{"compound": "Cu2WS2Se2", "space_group": "Cmm2", "method": "PBEsol+U", "CBM effective mass [m0]": 0.92}
{"compound": "rhombohedral ReAg2Cl6", "space_group": "R-3, rhombohedral", "system": "2D slab, 1 layer thick", "method": "DFT-LDA", "IP [eV]": 6.33}
{"compound": "(11-20)-oriented trigonal Hg2SeTe surface", "space_group": "P3m1, trigonal", "system": "8.9 Å thin film", "method": "PBE+D3(BJ)", "calculated Eg (direct) [eV]": 0.960}
{"compound": "orthorhombic In3Al2P5", "space_group": "Imm2, orthorhombic", "system": "neutral P vacancy (site 1 of 3), 30-atom cell, chemical potentials of the pure elements", "method": "MACE-MPA-0 (machine-learned potential)", "defect formation energy [eV]": 2.23}
{"compound": "NiWO4", "space_group": "P2/c", "method": "DFT (PBEsol)", "heat of formation [eV per atom]": -1.70, "expt.": "formation enthalpy -1130 kJ/mol (298 K, Kubaschewski's thermochemical tables)"}
{"compound": "(1 1 0)-oriented tetragonal TaRu2Al surface", "space_group": "P4/mmm, tetragonal", "system": "8.7 Å thin film", "method": "DFT (PBE)", "remark": "doubtful: it includes the strain energy of another functional's geometry", "E_surf [J m⁻²]": 2.35}
{"compound": "In2SeS", "space_group": "R3m", "system": "sheet, 3 layers", "method": "DFT-LDA", "remark": "doubtful", "IP [eV]": 5.95}
{"compound": "(10-10)-oriented trigonal Ti3CN2 surface", "space_group": "P-3m1, trigonal", "system": "5.2 Å thin film", "method": "optB88-vdW", "DOS within ~0.2 eV of EF [states/eV per atom]": 0.523}
{"compound": "(0 1 0)-oriented baddeleyite-type HfO2 surface", "system": "10.3 Å thin film", "method": "DFT (PBEsol)", "nearest-neighbor distance averaged over all atoms [Å]": 2.018, "geometric slab thickness excluding atomic radii [Å]": 9.310, "smallest interatomic separation [Å]": 1.904}
{"compound": "(0001)-oriented trigonal TiTa2 surface", "space_group": "P-3m1, trigonal", "system": "11.3 Å thin film", "method": "vdW-DF2", "remark": "doubtful: it includes the strain energy of another functional's geometry", "E_surf [J m⁻²]": 2.46}
{"compound": "trigonal Hf2TiNb3N6", "space_group": "P3m1, trigonal", "system": "S substituting for N (site 1 of 6), sublattice concentration 1/24", "method": "r2SCAN meta-GGA", "energy of substitution [eV]": 3.22}
{"compound": "(0 0 1)-oriented orthorhombic MoGeSi surface", "space_group": "Cmcm, orthorhombic", "system": "9.3 Å thin film", "method": "optB88-vdW", "DOS within ~0.2 eV of EF [states/eV per atom]": 0.579}